- Zn₆S₃SeTe₂ (P3m1), biaxial ε_∥ = +0.8%, (0001) plane: GGA-PBEsol a 4.018 Å, unit-cell parameter c 19.58 Å, ρ 4.990 g cm⁻³, mean NN distance 2.395 Å, shortest Se–neighbor distance in the first coordination shell 2.429 Å, longest Se–neighbour distance in the first coordination sphere 2.458 Å
- MoO₃ (Cmcm): rev-vdW-DF2 a 3.768 Å, unit-cell parameter c 3.747 Å, ρ 4.697 g cm⁻³, mean NN distance 1.802 Å, closest interatomic contact involving molybdenum 1.679 Å [experimental value: MoO3 (orthorhombic, Pnma): density 4.69 g/cm³]
- Ga4SeS3 (P3m1), -1.6% biaxial strain in the (0001) plane: PBE+D3(BJ) a 3.591 Å, unit-cell parameter c 15.71 Å, ρ 4.297 g cm⁻³, mean NN distance 2.372 Å, shortest Ga–neighbor distance in the first coordination shell 2.350 Å, longest Ga–neighbour distance in the first coordination sphere 2.455 Å
- CdZnTe2 (P-4m2), -1.6% uniaxial strain along [001]: GGA-PBE a 4.538 Å, unit-cell parameter c 6.337 Å, ρ 5.509 g cm⁻³, mean NN distance 2.733 Å, shortest Zn–neighbor distance in the first coordination shell 2.697 Å, longest Zn–neighbour distance in the first coordination sphere 2.697 Å
- MnSmC₄ (Pbam): GGA-PBE a 6.848 Å, cell parameter along the b axis 9.927 Å, unit-cell parameter c 3.348 Å
- W₂NiLi₂O₈ (P1̄), biaxial ε_∥ = +1%, (010) plane: GGA-PBE a 5.005 Å, cell parameter along the b axis 5.624 Å, unit-cell parameter c 5.943 Å, ρ 6.762 g cm⁻³, mean NN distance 1.897 Å, shortest W–neighbor distance in the first coordination shell 1.793 Å [experimental value: W2NiLi2O8 (triclinic, P-1): a = 4.904, b = 5.597, c = 5.836 Å (300 K, powder XRD refinement, on the paper's own axes)]
- cubic CdF₂: GGA-PBE a 5.491 Å, ρ 6.033 g cm⁻³, mean NN distance 2.378 Å, shortest F–neighbor distance in the first coordination shell 2.378 Å, longest F–neighbour distance in the first coordination sphere 2.378 Å [experimental value: a = 5.39 Å (cF12), density 6.382 g/cm³ (293 K, given as specific gravity)]
- TaNb3N4 (R-3m), at 4 GPa: GGA-PBE a 3.117 Å, unit-cell parameter c 30.41 Å, ρ 10.04 g cm⁻³, mean NN distance 2.192 Å, shortest N–neighbor distance in the first coordination shell 2.181 Å, longest N–neighbour distance in the first coordination sphere 2.225 Å
- Cu₂Pt (I4/mmm): GGA-PBEsol a 2.775 Å, unit-cell parameter c 9.764 Å, ρ 14.23 g cm⁻³, mean NN distance 2.504 Å
- Ga₂InB₂P₅ (I4̄m2), biaxial ε_∥ = +0.5%, (001) plane: GGA-PBEsol a 3.595 Å, unit-cell parameter c 26.76 Å, ρ 4.135 g cm⁻³, mean NN distance 2.184 Å, shortest P–neighbor distance in the first coordination shell 2.075 Å, longest P–neighbour distance in the first coordination sphere 2.314 Å
- Ga₂NAs (P3m1), biaxial ε_∥ = -2.4%, (0001) plane: r²SCAN a 3.514 Å, unit-cell parameter c 12.05 Å, ρ 5.886 g cm⁻³, mean NN distance 2.105 Å, shortest As–neighbor distance in the first coordination shell 2.308 Å, longest As–neighbour distance in the first coordination sphere 2.463 Å
- AlIn₆P₃Sb₄ (R3m), under 0.5 GPa: GGA-PBEsol a 4.364 Å, unit-cell parameter c 75.03 Å, ρ 5.218 g cm⁻³, mean NN distance 2.619 Å, shortest P–neighbor distance in the first coordination shell 2.531 Å, longest P–neighbour distance in the first coordination sphere 2.623 Å